Calculated properties

| compound | space group | system | method | average volume per atom [Å³/atom] | experimental value |
|---|---|---|---|---|---|
| K3AgCr2O8 | P-3m1 | - | PBEsol | 15.6 | - |
| matlockite-type SrFCl | - | under uniaxial strain of +1.5% in the [100] direction | PBEsol | 19.4 | unstrained SrFCl (P4/nmm): volume 19.74 Å³/atom (diffraction) |